cubic U3Si [No. 221] by PBEsol+SOC (remark: doubtful: it includes the strain energy of another functional's geometry) -> relative energy E_rel (reference: Fmmm structure) 30.35 meV/atom
cubic Mg3Pd3P4 [No. 215] by MACE-MPA-0 (machine-learned potential) -> atomic volume 19 Å³ per atom
Ta3Nb7 [C2/m], +1% biaxial strain in the (010) plane, other dimensions held by PBEsol -> near-Fermi-level density of states (DOS, window half-width ≈ 0.2 eV) 1.436 states/eV per atom, strain energy per atom 4.397 meV/atom, average in-plane stress (tensile positive) 3.873 GPa
rhombohedral V7Cr6 [No. 166] by OFR2 -> near-Fermi-level density of states (DOS, window half-width ≈ 0.4 eV) 0.980 states/eV per atom
Fe6GaTl [P4/mmm], +0.75% biaxial strain in the (001) plane by LDA -> atomic volume 12 Å³ per atom
CsCl-type BaS, pressurized to 1.5 GPa by PBEsol -> atomic volume 26 Å³ per atom; vs lab value: BaS (Fm-3m) at ambient pressure: volume = 32.58 Å³/atom (diffraction)
trigonal Nb3MoC2N2 [No. 156] by PBEsol -> R at 589 nm 48.79 %, n at 589 nm 4.226, n at 193 nm 2.249, optical extinction coefficient at a wavelength of 193 nm 2.436
triclinic Sn4Ge4SeSTe6 [No. 2] by r²SCAN -> atomic volume 28 Å³ per atom